DFT results

Task: estimate the r2SCAN+U result for Ra2LaCu2CoO7 in Pmmm, no. 47.
Answer: calculated band gap Eg 0.43 eV

Task: estimate the hybrid DFT (HSE06) result for La3ScP5 in P63/mcm, no. 193.
Answer: calculated band gap Eg 0.00 eV

Task: estimate the hybrid DFT (HSE06) result for Hf3Pt3Sb4 in I-43d, no. 220.
Answer: calculated band gap Eg 1.16 eV

Task: estimate the hybrid DFT (HSE06) result for HfRh6Sn in P4/mmm, no. 123.
Answer: calculated band gap Eg 0.00 eV

Task: estimate the r2SCAN+rVV10 result for Sr2GaAlTe5 in Cmc21, no. 36.
Answer: calculated band gap Eg 0.90 eV

Task: estimate the hybrid DFT (HSE06) result for C2H2KN9 in P21/c, no. 14.
Answer: calculated band gap Eg 4.87 eV

Task: estimate the hybrid DFT (HSE06) result for ZnAs2 in P21/c, no. 14.
Answer: calculated band gap Eg 0.91 eV
In the lab, it shows a band gap of 0.92 eV.

Q: What does hybrid DFT (HSE06) give for Rb2USi3O9 in P63/m?
A: The calculated band gap Eg is 3.55 eV.

Task: estimate the hybrid DFT (HSE06) result for Ba3PdP in P21/c, no. 14.
Answer: calculated band gap Eg 0.00 eV

Q: What does hybrid DFT (HSE06) give for La2CrO6 in C2/c, no. 15?
A: The calculated band gap Eg is 3.30 eV.
Measurements on it find a band gap of 2.39 eV (powder, diffuse reflectance absorption edge).

Task: estimate the DFT (r2SCAN) result for Fe5ZnGa2 in I4/mmm, no. 139.
Answer: calculated band gap Eg 0.00 eV

Task: estimate the hybrid DFT (HSE06) result for Ca2ZrSe4 in Pbam.
Answer: calculated band gap Eg 1.56 eV

Q: What does hybrid DFT (HSE06) give for RbHoCdBr6 in P-31c (remark: 4f levels left out)?
A: The calculated band gap Eg is 4.68 eV.

Q: What does hybrid DFT (HSE06) give for Rb2BiPuS4 in P2/m, no. 10?
A: The calculated band gap Eg is 2.34 eV.

Task: estimate the hybrid DFT (HSE06) result for Tl4Y3UTe8 in R-3m, no. 166.
Answer: calculated band gap Eg 1.09 eV

Q: What does hybrid DFT (HSE06) give for Cu2(SO4)3 in R-3, no. 148?
A: The calculated band gap Eg is 1.62 eV.

Task: estimate the DFT (r2SCAN) result for Ni3Cu in R-3m, no. 166.
Answer: calculated band gap Eg 0.00 eV

Q: What does hybrid DFT (HSE06) give for BiAlSe2 in C2/c, no. 15?
A: The calculated band gap Eg is 0.00 eV.

Q: What does hybrid DFT (HSE06) give for CaIBr in P21/m?
A: The calculated band gap Eg is 4.83 eV.

Task: estimate the hybrid DFT (HSE06) result for Ra3Os2O9 in R-3m, no. 166.
Answer: calculated band gap Eg 1.08 eV

Task: estimate the hybrid DFT (HSE06) result for Sr2La2Cu3FeO10 in Pbam, no. 55.
Answer: calculated band gap Eg 0.00 eV

Task: estimate the hybrid DFT (HSE06) result for Ba4AlP4 in P42/nmc, no. 137.
Answer: calculated band gap Eg 0.00 eV

Task: estimate the hybrid DFT (HSE06) result for Sr2YbOsO6 in P21/c, no. 14.
Answer: calculated band gap Eg 2.14 eV

Task: estimate the hybrid DFT (HSE06) result for Ni4Ge3Si in Pm, no. 6.
Answer: calculated band gap Eg 0.00 eV